monoclinic magnesium europium cadmium phosphide MgEu2CdP3 (space group C2/m)
functional: PBE+U
net magnetic moment μ: 2.0 Bohr magnetons per atom

Sb2Se2Te, sheet, strained -1.5% along both in-plane axes
functional: r²SCAN
ΔE vs. the undeformed cell: 4.147 meV/atom
average in-plane stress σ2D (+ tensile, − compressive): -1.472 N/m

hexagonal manganese iron arsenide MnFeAs (space group P-62m), (10-10) in-plane biaxial strain of +1.5%
functional: PBE
c-axis length: 3.392 angstrom
ρ: 7.717 g/cm³
avg. NN distance rNN: 2.435 angstrom
shortest As–X distance (X in the first shell): 2.367 angstrom
longest As bond length in the first coordination shell: 2.600 angstrom
strain component in the direction normal to (10-10): -1.397 %
experiment: unstrained MnFeAs (P-62m): a = 6.263, c = 3.544 Å (diffraction)

cubic LaAlO3 (space group Pm-3m), +4.5% biaxial strain in the (111) plane
functional: HSE06
calculated Eg: 4.5 eV
experiment: unstrained LaAlO3 (perovskite): band gap 5.6 eV (d-state bandgap)

cubic lead strontium ruthenium oxide PbSrRu2O6 (space group Fm-3m), lattice parameters set to BaSrRu2O6 values
functional: PBEsol
net magnetic moment μ: 0.3 Bohr magnetons per atom

trigonal indium aluminum nitride InAlN2 (space group P3m1)
functional: r2SCANh
calculated smallest valence-to-conduction band gap at the same k-point: 1.280 eV
experiment: Al0.5In0.5N (alloy, wurtzite, P63mc): optical gap 2.56 eV (film, sputtered on sapphire, degenerate n-type 10^20-10^21 cm-3, Burstein-Moss shifted)

rhombohedral C7HfSi6 (space group R3m)
functional: PBE
conduction-band effective mass: 1.05 m_e

tetragonal Co12ZnAl3 intermetallic (space group P4/mmm)
functional: PBE
density of states within about 0.4 eV of the Fermi energy: 1.440 states/eV per atom
spin polarization around the Fermi energy: -75.67 %
maximum site-projected spin moment: 1.582 μB

monoclinic N4OSTi4 (space group Cm), under +3% shear between [100] and [010]
functional: r²SCAN
calculated smallest valence-to-conduction band gap at the same k-point: 2.287 eV

orthorhombic CoAg2Cu intermetallic (space group Pmm2), (001) in-plane biaxial strain of +3%
functional: WC
remark: doubtful
mean magnitude of the group velocity on the Fermi surface: 2.572 10⁵ m/s

shandite-type Co3InS2Sn, under +2.25% shear between [11-20] and [0001]
functional: PBE
ΔE vs. the undeformed cell: 1.408 meV/atom
shear component of the stress tensor: 1.272 GPa

tetragonal barium titanium germanide BaTiGe (space group P4/nmm), +1.6% (001) biaxial strain, out-of-plane dimension fixed
functional: PBE
density of states within about 0.2 eV of the Fermi energy: 1.385 states/eV per atom
ΔE vs. the undeformed cell: 3.595 meV/atom
mean in-plane stress (negative in compression): 1.183 GPa

tetragonal manganese nickel phosphide Mn4Ni4P7 (space group I4/mmm)
functional: PBE
unit-cell parameter a: 12.21 angstrom
c-axis length: 4.899 angstrom

monoclinic potassium lanthanum chromium oxide KLaCrO3 (space group C2)
functional: r²SCAN
net magnetic moment μ: 0.0 Bohr magnetons per atom

tetragonal hafnium zirconium nitride HfZrN2 (space group P4/mmm), (001) in-plane biaxial strain of -1%
functional: PBEsol
remark: without LO-TO splitting
top zone-centre optical mode: 547 1/cm

monoclinic scandium lutetium aluminum oxide ScLuAl2O6 (space group P2_1/c)
functional: SevenNet-l3i5 (machine-learned potential)
remark: without LO-TO splitting
top zone-centre optical mode: 799 1/cm

rhombohedral ClNi3PY2 (space group R3m)
functional: MACE-MPA-0 (machine-learned potential)
remark: doubtful: it relaxed to a cell whose proportions differ from the given one's by over 8%
cell volume per atom: 18 Å^3/atom

sodium hexachloroniobate, sheet, strained -3% along both in-plane axes
functional: PBE
electron affinity χ: 5.3 eV

orthorhombic indium scandium nitride In5ScN6 (space group Pmm2), lattice parameters set to In5AlN6 values
functional: B3LYP
calculated Eg: 1.6 eV

hexagonal FH4N (space group P6_3mc)
functional: r²SCAN
calculated Eg: 6.5 eV

FeCo2Ni (space group P4/mmm)
functional: LDA
density of states within about 0.2 eV of the Fermi energy: 1.315 states/eV per atom
mean magnitude of the group velocity on the Fermi surface: 2.559 10⁵ m/s
spin polarization around the Fermi energy: -42.82 %
maximum site-projected spin moment: 2.183 μB

orthorhombic barium copper fluoride BaCuF4 (space group Cmc2_1), ε_[100] = +1%, uniaxial
functional: PBEsol
unit-cell parameter a: 4.390 angstrom
length of lattice vector b: 13.90 angstrom
c-axis length: 5.550 angstrom
ρ: 5.429 g/cm³
avg. NN distance rNN: 2.091 angstrom
shortest Cu–X distance (X in the first shell): 1.917 angstrom
experiment: BaCuF4 (Cmc21): a = 4.476, b = 13.972, c = 5.551 Å (on the paper's own axes)

tetragonal Ca4OP2 (space group I4/mmm), (110) in-plane biaxial strain of +1.5%
functional: LDA
remark: without LO-TO splitting
top zone-centre optical mode: 478 1/cm

trigonal Ge2NbSbTe5 (space group P3m1)
functional: LDA
density of states within about 0.2 eV of the Fermi energy: 0.655 states/eV per atom